First-principles data

compound  space group  system  method  heat of formation [eV atom⁻¹]  lab value
tantalum molybdenum oxide (Ta2MoO8)  Cm  -  r2SCAN  -2.69  -
yttrium palladium ruthenium oxide (YPdRuO5)  P2/m  -  r2SCAN  -1.77  -
MnIr7  Fm-3m  -  r2SCAN  -0.14  -
Au2OsO6  P-1  no spin  r2SCAN  -0.51  -
vanadium cobalt gallium germanide (V3Co3GaGe2)  P-62m  -  r2SCAN  -0.22  -
InSi2Sb  Pc  -  r2SCAN+rVV10  -0.06  -
InGaV2O6  C2/m  -  r2SCAN+U  -2.26  -
ordered Zr0.5Ti0.5O2  Pca2_1  -  r2SCAN  -3.53  ZrTiO4 (orthorhombic alpha-PbO2 type, disordered, Pbcn): formation enthalpy -2015 kJ/mol, or -3.481 eV/atom (powder, 298 K, oxide-melt solution calorimetry with tabulated oxide enthalpies)